PET-MAD-S 1.6 (machine-learned potential) run on Mg2HgZn3Te6 (space group P3m1, trigonal) finished: bulk modulus = 41 GPa
PET-OMAD-S (machine-learned potential) run on zinc-blende GaP (space group F-43m) finished: bulk modulus = 78 GPa; vs lab value: bulk modulus = 88.7 GPa
r2SCAN+rVV10 run on InAl5 (space group C2/m) finished: calculated band gap = 0.00 eV
PBE run on ZrSi5N8 (space group R-3m, rhombohedral) finished: density = 4.314 g/cm³, mean distance to the nearest neighbour = 1.858 Å, lattice constant a = 5.689 Å, lattice constant c = 14.16 Å, mean distance from the Zr site to its 6 nearest neighbours = 2.101 Å
TPSS run on Mn3SeO6 (space group R-3) finished: density of states within about 0.4 eV of the Fermi level = 0.277 states/eV per atom, spin polarisation near the Fermi level = 99.97 %, largest spin moment on one atom = 3.958 μB
RPBE run on Mn2NiCuSb2 (space group R3m, rhombohedral) finished: net moment = 1.44 μB/atom
PBE+D3(BJ) run on VSe2 (space group P-3m1, trigonal), +0.75% biaxial strain in the (0001) plane finished: volume = 18.9 Å³/atom
PBEsol run on ilmenite ZnSnO3 (remark: doubtful) finished: density = 6.739 g/cm³, mean distance to the nearest neighbour = 2.031 Å, shortest distance from Sn to another atom = 2.048 Å
PBE+D3(BJ) run on CuBiNF (space group P3m1, trigonal) finished: density of states within about 0.2 eV of the Fermi level = 0.627 states/eV per atom, mean Fermi velocity = 4.075 10⁵ m/s
HSE06@PBE run on MoSSe (space group P-6m2, hexagonal) finished: calculated band gap = 0.86 eV; vs lab value: MoSSe (P3m1): optical gap = 1.68 eV (film, 1 layer, photoluminescence)
optB88-vdW run on Pb3S2Se (space group Immm), +1.5% uniaxial strain along [100] finished: energy relative to the unstrained cell = 1.199 meV/atom, uniaxial stress, positive in tension = 0.891 GPa
PBE run on MnB2 (space group P6/mmm, hexagonal) (remark: not the ground state) finished: net moment = 0.60 μB/atom; vs lab value: saturation moment per atom = 0.0833 μB (AlB2 type, bulk magnetic measurements)
PBE+U run on La2CoGaO6 (space group R-3) finished: lattice constant a = 5.528 Å, lattice constant c = 13.23 Å
WC run on PbCdS2 (space group P3m1, trigonal) finished: mean electron mass = 0.39 m_e
rSCAN run on Bi2SbSe3 (space group P-3m1, trigonal) (remark: doubtful: it includes the strain energy of another functional's geometry) finished: energy of formation = -0.09 eV/atom
PET-OMAD-S (machine-learned potential) run on rock-salt CaTe finished: volume = 31.1 Å³/atom; vs lab value: volume = 31.93 Å³/atom (diffraction)